Calculations on CaThV2O8 [I-4] (temperature: 300, mass of: Ca, mass: 232.0) with Boltzmann equation in r2SCAN+U, with Ca's mass set to 232 yield a directionally averaged κ_L at 300 K from the r2SCAN+U phonon BTE with one element's mass altered of 3.63 W m⁻¹ K⁻¹, a largest principal value of the r2SCAN+U BTE lattice thermal conductivity tensor at 300 K after mass substitution on one element of 3.94 W m⁻¹ K⁻¹, a minimum over directions of the lattice thermal conductivity κ_l at 300 K from r2SCAN+U Boltzmann transport with mass substitution on one element of 3.02 W m⁻¹ K⁻¹, a lattice thermal conductivity anisotropy ratio κ_max/κ_min at 300 K (BTE, r2SCAN+U, one element's mass changed) of 1.30, a r2SCAN+U BTE mean phonon thermal conductivity κ_ph at 300 K with no isotope disorder and the mass of one element substituted of 3.65 W m⁻¹ K⁻¹ and an average phonon linewidth-to-frequency ratio at 300 K from the r2SCAN+U Boltzmann transport equation with the mass of one element modified of 2.12 %.

With r2SCAN, we obtain for Hg3FeO6 [P-1] a volumetric mass density of 8.40 g cm⁻³, a ΔE vs. competing phases of 72 meV atom⁻¹ and a crystal binding energy relative to isolated atoms of 2.91 eV/atom.

Calculations on MgNi4As2 [P42/mnm] with r2SCAN yield a K_0 of 150 GPa.

Measurements on HfGeO4 (I41/a) find a volume of 10.34 Å³/atom (diffraction). With r2SCAN, we obtain for HfGeO4 [I41/amd] an atomic volume of 11.6 Å^3/atom.

Calculations on Cs2MoO3 [Cmcm] with r2SCAN+U yield a volumetric mass density of 5.54 g cm⁻³ and a ΔE vs. competing phases of 130 meV atom⁻¹.

Experiment gives MoTe2 (2H hexagonal, P63/mmc) a band gap of 0.83 eV. With HSE06, we obtain for MoTe2 [R-3m] a theoretical band gap of 1.26 eV.

Calculations on DyZrNS2 [C2/m] with r2SCAN yield an atomic volume of 19.5 Å^3/atom.

With r2SCAN, we obtain for La2TaNbO2N4 (001) [Pmn21] a specific surface energy of 1.53 J m-2.

With B3LYP, we obtain for CaGe3Se4 [Cc] a ΔE_f of -0.74 eV/atom.

Calculations on K5V10O27F [Pm] with r2SCAN yield a theoretical band gap of 2.32 eV.

With r2SCAN+rVV10, we obtain for Hg3Mo8Se16 [P-3m1] a ΔE_f of -0.65 eV/atom.

Calculations on Zn2Ga2Te3 [I41/amd] with r2SCAN+rVV10 yield a shear modulus of elasticity of 26 GPa and a Young modulus of 66 GPa.